- PtCu (100) [C2/m, monoclinic], 14.6 Å film: r²SCAN electronic DOS in a window of about ±0.2 eV centered on the Fermi energy 0.779 states/eV per atom
- 1T-TiSe<sub>2</sub>, two-dimensional crystal, 3 layers: r2SCAN+D3(BJ)-ATM electronic DOS in a window of about ±0.2 eV centered on the Fermi energy 0.176 states/eV per atom
- TiB [Pnma], (001) surface, 6.8 Å film: r²SCAN electronic DOS in a window of about ±0.2 eV centered on the Fermi energy 0.684 states/eV per atom
- Al<sub>3</sub>Ni<sub>2</sub>, (0001)-cut slab, about 10 Å thick, with In for the outermost Al: PBEsol electronic DOS in a window of about ±0.2 eV centered on the Fermi energy 0.356 states/eV per atom
- La<sub>2</sub>CoNi (11-20) [R3m, rhombohedral], 6.0 Å film: PBEsol (remark: doubtful: the cell's symmetry or starting geometry may have kept it from a lower structure) electronic DOS in a window of about ±0.2 eV centered on the Fermi energy 1.079 states/eV per atom
- hcp Pd (0001) [P6<sub>3</sub>/mmc, hexagonal], 13.7 Å film: PBE electronic DOS in a window of about ±0.2 eV centered on the Fermi energy 2.383 states/eV per atom
- TiCuAl<sub>3</sub> (11-20) [P3m1, trigonal], 4.2 Å film: PBE electronic DOS in a window of about ±0.2 eV centered on the Fermi energy 0.751 states/eV per atom
- Ni<sub>2</sub>Cu<sub>3</sub> (001) [C2/m, monoclinic], 8.0 Å film: r²SCAN (remark: doubtful) electronic DOS in a window of about ±0.2 eV centered on the Fermi energy 0.949 states/eV per atom
- Fe<sub>2</sub>CoO<sub>3</sub>, (001)-cut slab, about 13 Å thick, with Ni for the outermost Fe: PBEsol electronic DOS in a window of about ±0.2 eV centered on the Fermi energy 0.881 states/eV per atom, spin polarization P close to the Fermi level -62.90 %, largest local spin magnetic moment μ<sub>spin</sub> 3.681 Bohr magnetons
- TiBr<sub>3</sub> [R-3, rhombohedral], two-dimensional crystal, 2 layers: LDA electronic DOS in a window of about ±0.2 eV centered on the Fermi energy 0.741 states/eV per atom, spin polarization P close to the Fermi level 97.63 %, largest local spin magnetic moment μ<sub>spin</sub> 0.856 Bohr magnetons
- HgLiTe (100) [Pnma, orthorhombic], 15.7 Å film: PBE (remark: doubtful: the cells may differ in a second way, such as a distortion that only some of them made, so their differences needn't come from the stated change) electronic DOS in a window of about ±0.2 eV centered on the Fermi energy 0.266 states/eV per atom
- FeI2 [P-3m1]: r²SCAN electronic DOS in a window of about ±0.2 eV centered on the Fermi energy 0.980 states/eV per atom, ⟨v<sub>F</sub>⟩ 1.313 10⁵ m/s, spin polarization P close to the Fermi level -100 %, largest local spin magnetic moment μ<sub>spin</sub> 3.568 Bohr magnetons; vs lab value: ordered moment 3.7 μB (for Fe)
- NaFeAs (100) [P4/nmm, tetragonal], 7.7 Å film: PBEsol (remark: doubtful) electronic DOS in a window of about ±0.2 eV centered on the Fermi energy 1.176 states/eV per atom
- TaP [P-6m2], (11-20) surface, 6.6 Å film: LDA (remark: doubtful) electronic DOS in a window of about ±0.2 eV centered on the Fermi energy 0.318 states/eV per atom
- Cu (110), 14.2 Å film: PBE+D3 electronic DOS in a window of about ±0.2 eV centered on the Fermi energy 0.297 states/eV per atom
- Mn<sub>3</sub>Sn (0001) [P6<sub>3</sub>/mmc, hexagonal], 8.5 Å film: r²SCAN electronic DOS in a window of about ±0.2 eV centered on the Fermi energy 0.874 states/eV per atom, spin polarization P close to the Fermi level -43.07 %, largest local spin magnetic moment μ<sub>spin</sub> 3.613 Bohr magnetons
- AgCuF<sub>4</sub> (001) [P2<sub>1</sub>/c, monoclinic], 8.0 Å film: PBE electronic DOS in a window of about ±0.2 eV centered on the Fermi energy 0.441 states/eV per atom
- L12 AlCu<sub>3</sub> (111), 6.4 Å film: PBEsol (remark: doubtful) electronic DOS in a window of about ±0.2 eV centered on the Fermi energy 0.522 states/eV per atom
- hcp Ag (0001), 4.7 Å film: r²SCAN electronic DOS in a window of about ±0.2 eV centered on the Fermi energy 0.278 states/eV per atom
- hcp Li (0001) [P6<sub>3</sub>/mmc, hexagonal], 20.0 Å film: r²SCAN electronic DOS in a window of about ±0.2 eV centered on the Fermi energy 0.460 states/eV per atom
- VGe2Sb [R3m]: PBE electronic DOS in a window of about ±0.2 eV centered on the Fermi energy 0.750 states/eV per atom, ⟨v<sub>F</sub>⟩ 2.508 10⁵ m/s
- LaSi [Cmcm], (100) surface, 11.5 Å film: PBE electronic DOS in a window of about ±0.2 eV centered on the Fermi energy 0.877 states/eV per atom
- SnGe [P6<sub>3</sub>mc, hexagonal]: LDA electronic DOS in a window of about ±0.2 eV centered on the Fermi energy 0.045 states/eV per atom
- WReS<sub>4</sub> [Cm, monoclinic], two-dimensional crystal, 2 layers: LDA+SOC electronic DOS in a window of about ±0.2 eV centered on the Fermi energy 0.444 states/eV per atom